RPBE predicts that ordered Mg0.25Zn0.75O in #156 (-3.6% biaxial strain in the (0001) plane, other dimensions held) (remark: doubtful: the differences between the cells may be largely numerical noise or rounding) has a direction-averaged hole mass mh (harmonic mean) of 0.906 m_0.
GW (G₀W₀@PBE) gives Al2BiScO6 in #146 a theoretical smallest valence-to-conduction band gap at the same k-point of 4.436 eV.
r²SCAN gives AlGa2P3 in #164 (remark: doubtful: it includes the strain energy of another functional's geometry) a heat of formation of -0.12 eV per atom.
PBEsol predicts that ordered Sn0.25Si0.75 in #160 (remark: doubtful: the gap is so narrow that the bands may be crossed or inverted) has a theoretical band gap Eg of 0.06 eV.
PBE predicts that GaInSc2O6 in #146 (-2.25% biaxial strain in the (0001) plane) (remark: doubtful) has a direction-averaged hole mass mh (harmonic mean) of 1.984 m_0.
In experiments on Pd (Fm-3m), the volume is 14.75 Å³/atom (diffraction). PBE gives Pd in Fm-3m a volume per atom of 15.5 Å^3/atom.
As measured, SrNb2O6 (P21/c) has a band gap of 4.18 eV (powder, UV-vis diffuse reflectance absorption edge). PBE gives strontium metaniobate in #123 a theoretical band gap Eg of 1.57 eV.
PBEsol predicts that Zn2SnGeO6 in R3 (+1.5% biaxial strain in the (10-10) plane) has an electron band mass of 0.19 m_0.
PBE gives O3-lithium nickel oxide (+1.5% biaxial strain in the (0001) plane) (remark: doubtful: the average over energy may be far from the value at the Fermi level itself, and can even change the other way) a near-Fermi-level density of states (DOS, window half-width ≈ 0.2 eV) of 0.606 states/eV per atom.
PBE gives MnCuO2 in #123 (at 6 GPa) a total magnetic moment per atom of 0.00 Bohr magnetons per atom.
PBE gives AlCo2CuO4 in #12 (+2% biaxial strain in the (001) plane) a unit cell dimension a of 11.84 Å, a b-axis length of 2.938 Å, a c-axis lattice parameter of 4.894 Å, a crystal density of 5.386 g/cm³, a mean nearest-neighbour (NN) spacing of 1.911 Å and a shortest Al nearest-neighbour distance of 1.900 Å.
PBE predicts that LaB6 in Pm-3m (+4.5% shear strain between [110] and [001]) has a near-Fermi-level density of states (DOS, window half-width ≈ 0.2 eV) of 0.140 states/eV per atom, an energy relative to the unstrained structure of 5.997 meV atom⁻¹ and a shear stress of 4.067 GPa.
PBEsol predicts that Ga4ZnMgO8 in #216 has a volume per atom of 10.4 Å^3/atom.
When unstrained FeCsS2 (Immm) is measured, the volume is 28.79 Å³/atom (diffraction). PBE gives FeCsS2 in #71 (-1.5% biaxial strain in the (001) plane) a volume per atom of 29.4 Å^3/atom.
r²SCAN+rVV10 predicts that MoReS2Te2 in Pm (at 4 GPa) (remark: doubtful: the average over energy may be far from the value at the Fermi level itself, and can even change the other way) has a near-Fermi-level density of states (DOS, window half-width ≈ 0.4 eV) of 0.202 states/eV per atom.
revPBE predicts that GaB2As3 in #44 (remark: doubtful) has an electron band mass of 0.30 m_0.